Calculated properties

TiNb4CN4 [P3m1]
functional: DFT-r2SCAN
average volume per atom: 10.8 Å3/atom

NbZrN [P4/nmm]
functional: SevenNet-l3i5 (machine-learned potential)
average volume per atom: 14.8 Å3/atom

Sn4Au2Pd [R-3m, rhombohedral]
functional: DFT-HSE06
average volume per atom: 23.0 Å3/atom

Fe2LaP2 [I4/mmm, tetragonal], at 6 GPa
functional: vdW-DF2
average volume per atom: 16.4 Å3/atom

W6MoSn [Pm-3]
functional: r²SCAN+SOC
average volume per atom: 16.5 Å3/atom

rock-salt magnesium sulphide [Fm-3m, cubic]
functional: PET-OMat-S (machine-learned potential)
average volume per atom: 17.8 Å3/atom
observed: volume = 17.61 Å³/atom (diffraction)

Pd2BaSi [R-3m, rhombohedral]
functional: r²SCAN+rVV10
average volume per atom: 22.3 Å3/atom

CdSnSe2 [P63mc, hexagonal]
functional: vdW-DF2
average volume per atom: 35.8 Å3/atom

CuTiB [Cmcm, orthorhombic], -0.75% biaxial strain in the (001) plane
functional: DFT-HSE06
average volume per atom: 10.7 Å3/atom

RuNb3 [Fm-3m, cubic]
functional: DFT (LDA)
average volume per atom: 15.9 Å3/atom

ZnMg2O3 [Cc, monoclinic]
functional: DFT (LDA)
average volume per atom: 11.7 Å3/atom

Zn2MgBa [Amm2, orthorhombic]
functional: HSEsol
average volume per atom: 26.9 Å3/atom

CrGeS2 [R-3m, rhombohedral]
functional: HSE12s
remark: not the ground state
average volume per atom: 19.8 Å3/atom

pyrochlore calcium pyrotantalate, -1.5% uniaxial strain along [111]
functional: DFT-PBEsol
average volume per atom: 12.7 Å3/atom
observed: unstrained Ca2Ta2O7 (Fd-3m): volume = 12.67 Å³/atom (diffraction)

chromium diarsenide (CrAs2) [P63/mmc, hexagonal]
functional: DFT-PBEsol
average volume per atom: 16.7 Å3/atom

TaVS5 [P-1]
functional: DFT-r2SCAN
average volume per atom: 19.7 Å3/atom

CdCaSi [P4/nmm, tetragonal]
functional: vdW-DF3-opt1
average volume per atom: 22.6 Å3/atom

Sr2CdO3 [I4/mmm], at 4 GPa
functional: DFT-r2SCAN
average volume per atom: 15.2 Å3/atom

Au2Sr4AsP [P2/m, monoclinic]
functional: MS1
average volume per atom: 32.8 Å3/atom

Al4MgSr [Cmmm, orthorhombic]
functional: HISS
average volume per atom: 22.4 Å3/atom

SiSTe [P21/c]
functional: DFT (LDA)
average volume per atom: 27.2 Å3/atom

Pt2Co [C2/m, monoclinic]
functional: MACE-MPA-0 (machine-learned potential)
average volume per atom: 14.3 Å3/atom

AlTi2N MAX phase
functional: DFT-HSE06
average volume per atom: 12.9 Å3/atom

RuAsSe [P21/c]
functional: PET-OMAD-S (machine-learned potential)
average volume per atom: 17.3 Å3/atom

TaScN2 [R3m, rhombohedral]
functional: SevenNet-0 (machine-learned potential)
average volume per atom: 11.0 Å3/atom

Al5InP6 [C222, orthorhombic]
functional: DFT-r2SCAN
average volume per atom: 21.3 Å3/atom

CsTaOBrF3 [P1]
functional: HSE06+D3(BJ)
average volume per atom: 22.2 Å3/atom

Sn2Nb [I4/mcm, tetragonal]
functional: DFT-r2SCAN
average volume per atom: 22.5 Å3/atom
observed: Sn2Nb (Fddd): volume = 22.12 Å³/atom (diffraction)

Ga3Al2P3As2 [Imm2]
functional: GFN1-xTB (tight binding)
average volume per atom: 22.4 Å3/atom

Al3B2As5 [R3m]
functional: optB86b-vdW
average volume per atom: 19.5 Å3/atom

Al2SeS [P2/m, monoclinic]
functional: DFT-HSE06
average volume per atom: 25.1 Å3/atom

CaSrF2Br2 [P-1, triclinic]
functional: DFT-r2SCAN
average volume per atom: 25.9 Å3/atom